MoNi₃ in I4/mmm, #139, in the MoPt₃ lattice by SCAN+rVV10 → net spin moment 0.13 μB per atom
GdO₂Sc in R-3m, #166, in the LuScO₂ lattice by HSE06 → highest spin magnetic moment among all atomic sites 6.858 μ_B
CMn₂ in I4/mcm, #140 by r2SCAN → volumetric mass density 7.164 g/cm^3, ⟨dNN⟩ 2.167 Å, unit-cell edge length a 5.000 Å, cell length c 4.520 Å, average C-site bond length (10 nearest neighbors) 2.185 Å
Be2Si2Bi3Sb in C2 by HSE06 → theoretical minimum direct band gap 1.046 eV, directionally averaged hole effective mass (harmonic mean) 0.183 mₑ
AgLuZn₂ in Fm-3m, #225 by r2SCAN+SOC → electronic DOS in a window of about ±0.2 eV centered on the Fermi energy 0.328 states/eV per atom, avg. Fermi velocity vF 7.280 10⁵ m/s
GeRuTi in P-62m, #189 by MACE-MPA-0 (machine-learned potential) (remark: doubtful: it relaxed to a cell whose proportions differ from the given one's by over 8%) → ΔEf -0.64 eV/atom
MoO₈PbSrW in I-4, #82 by r2SCAN (remark: without LO-TO splitting) → maximum zone-center phonon frequency (no LO-TO splitting) 927 1/cm
NaLiRb2S2 in C2 by HSE06 → theoretical minimum direct band gap 2.936 eV
ordered Mg₀.₂₅Zn₀.₇₅S₀.₇₅Te₀.₂₅ in Amm2, #38 by PBEsol → ΔEf -0.84 eV/atom
β-silicon nitride, +1% (0001) biaxial strain by r2SCAN (remark: without LO-TO splitting) → maximum zone-center phonon frequency (no LO-TO splitting) 1050 1/cm [lab value: unstrained Si3N4 (P63/m): highest zone-centre phonon = 1047 cm⁻¹ (Raman)]
CGaHf₂ in P6₃/mmc, #194 by SevenNet-0 (machine-learned potential) (remark: without LO-TO splitting) → maximum zone-center phonon frequency (no LO-TO splitting) 523 1/cm
Cl₆FeIn in P-1, #2 by PBEsol (remark: doubtful: the result may have an error that comes from the set-up or the analysis) → highest spin magnetic moment among all atomic sites 3.786 μ_B
1T-TaS2 in P-3m1, +3.6% uniaxial strain along [11-20] by HSE06+D3(BJ) → lowest optical phonon frequency at Γ (imaginary shown as negative) 233.4 1/cm
AuCl₆Hf in P-1, #2 by r2SCAN+D3(BJ) → lowest optical phonon frequency at Γ (imaginary shown as negative) 60.13 1/cm
CsHNaP in P3m1, #156 by HSE06 → theoretical E_gap 1.89 eV
NbTa₂ in I4/mmm, #139 by r2SCAN → electronic DOS in a window of about ±0.2 eV centered on the Fermi energy 1.360 states/eV per atom, avg. Fermi velocity vF 4.995 10⁵ m/s, Hill shear modulus 55.90 GPa, modulus of elasticity (Hill average) 153.0 GPa, elastic stiffness c11 272.4 GPa, elastic stiffness c12 150.2 GPa